With PET-OMAD-S (machine-learned potential), we obtain for epsilon-Cu$_3$Sn [Pmmn] (+2.4% uniaxial strain parallel to [010]) an average volume per atom of 14 A^3/atom. Experimentally, unstrained Cu3Sn (Pmmn) has a volume of 14.05 Å³/atom (diffraction).
Calculations on the Ti-Ni-Zn compound TiNi$_2$Zn [P4/mmm] with GGA-PBEsol yield an average volume per atom of 12 A^3/atom.
With r2SCAN+D3(BJ), we obtain for Cl [Cmce] (under an applied pressure of 1.5 GPa) an average volume per atom of 24 A^3/atom. Experiment gives Cl (Cmce) at ambient pressure a volume of 27.53 Å³/atom (22 K, diffraction).
With GGA-PBEsol, we obtain for tantalum vanadium nitride (Ta$_3$V$_3$N$_{10}$) [Amm2] (+1% isotropic strain within the (001) plane) an average volume per atom of 12 A^3/atom.
With r²SCAN, we obtain for lanthanum titanium aluminum oxide (La$_3$TiAl$_2$O$_9$) [P$\bar{3}$m1] (+1.5% isotropic strain within the (11$\bar{2}$0) plane) an average volume per atom of 11 A^3/atom.
Calculations on BaSn2Te3 [P-3m1] (+2.4% uniaxial strain along [0001]) with GGA-PBEsol yield an average volume per atom of 35 A^3/atom.
With optPBE-vdW, we obtain for the W-Mo compound WMo$_2$ [P$\bar{1}$] (under an applied pressure of 10 GPa) an average volume per atom of 16 A^3/atom.
Calculations on Mg2GaAl3O8 [R3m] (+2.4% biaxial strain in the (10-10) plane) with r²SCAN yield an average volume per atom of 10 A^3/atom.
With GGA-PBEsol, we obtain for the Eu-Sc-Pt compound Eu$_3$ScPt$_4$ [P4/mmm] an average volume per atom of 21 A^3/atom.
Calculations on O$_4$PtSe [Cmcm] with PET-OMat-S (machine-learned potential) yield an average volume per atom of 13 A^3/atom.
With r²SCAN, we obtain for Al$_2$In$_3$PSb$_4$ [C2] an average volume per atom of 31 A^3/atom.
With BEEF-vdW, we obtain for hafnium tantalum vanadium carbide (HfTa$_2$VC$_3$) [R3m] (-2% isotropic strain within the (0001) plane) an average volume per atom of 12 A^3/atom.
With r²SCAN, we obtain for InPbI3 [Cmcm] an average volume per atom of 42 A^3/atom.
Calculations on Pb$_4$S$_4$SeZn [P1] with HSE yield an average volume per atom of 26 A^3/atom.
Calculations on Ge$_2$O$_7$Sc$_2$ [C2/m] (under an applied pressure of 9 GPa) with MACE-MPA-0+D3(BJ) (machine-learned potential) yield an average volume per atom of 12 A^3/atom.
Calculations on Al$_6$SSe$_5$ [P3m1] (-1.5% isotropic strain within the (0001) plane) with r2SCAN+D3(BJ) yield an average volume per atom of 24 A^3/atom.